Simulation summary

## T′-La2CuO4 (I4/mmm), ε_biax = +3% in the (110) plane
PBEsol results
remark: without LO-TO splitting
highest phonon wavenumber at q = 0 (without LO–TO splitting): 470 1/cm
observed: unstrained La2CuO4 (Cmce): highest zone-centre phonon 684 cm⁻¹ (10 K, infrared reflectance with Kramers-Kronig analysis)